Computed values

CsAuO (Cmcm) by r2SCAN -> V/N 30.8 Å³/atom; vs experiment: CsAuO (I4/mmm): volume = 26.54 Å³/atom (diffraction)
K4Cu4SeS3 (Imm2) by PBEsol -> V/N 21.6 Å³/atom
VNi2Si2 (P4/mbm) by r2SCAN -> formation energy -0.43 eV atom⁻¹
RuPdInGa (Pmmm) by PBEsol -> Hill-averaged Poisson ratio 0.350, longitudinal wave velocity of the polycrystalline aggregate 4.885 km/s, polycrystalline transverse sound velocity 2.347 km/s, Debye temperature from elastic constants 316.9 K
In3Al2Sb2As3 (R3m), ε_[1-100] = -2%, uniaxial by PBEsol -> lowest zone-centre optic mode frequency (negative when imaginary) 26.90 cm^-1
Ta2NbWRu2 (Cmmm), ε_[001] = +3%, uniaxial by HSE06 -> V/N 16.1 Å³/atom
FrAuS (Cmcm) by r2SCAN -> a-axis length 5.364 Å, cell length b 15.22 Å, cell parameter along the c axis 5.807 Å, theoretical density 6.333 g cm⁻³, average distance from each atom to its closest neighbor 2.749 Å
Ca2HfVN4 (P2/m), with the lattice vectors of Ca2HfTaN4 by r2SCAN -> spin polarization near the Fermi level 94.00 %, largest single-site spin moment (m_max) 0.939 μB
Ca3PbF8 (Pm-3m) by rSCAN (remark: doubtful: it includes the strain energy of another functional's geometry) -> mixing enthalpy with respect to Fm-3m CaF2 and Fm-3m PbF2 19.20 meV per atom
ScMoN3 (Ama2), with the lattice vectors of YMoN3 by PBEsol -> calculated bandgap energy 0.64 eV
SrCa4CdSe6 (C2/m), (010)-plane biaxial strain: -3.6%, cell clamped out of plane by PBEsol -> lowest zone-centre optic mode frequency (negative when imaginary) 60.51 cm^-1, average electronic part of the relative permittivity 6.533, long-wavelength refractive index n∞ averaged over polarisation directions 2.556
AgCuZnPbSe4 (I-4) by LDA -> electronic DOS in a window of about ±0.2 eV centered on the Fermi energy 0.297 states/eV per atom
BaRuIrAs2 (I-4m2) by OFR2 -> V/N 21.1 Å³/atom
Hf3Ru3BP2 (P-62m) by PBEsol (remark: without LO-TO splitting) -> maximum zone-center phonon frequency (no LO-TO splitting) 422 cm^-1
LuAuF6 (R-3) by SevenNet-l3i5 (machine-learned potential) (remark: doubtful: it relaxed to a cell whose proportions differ from the given one's by over 8%) -> V/N 15.6 Å³/atom
MgLaAg2 (Fm-3m) by r2SCAN -> V/N 23.6 Å³/atom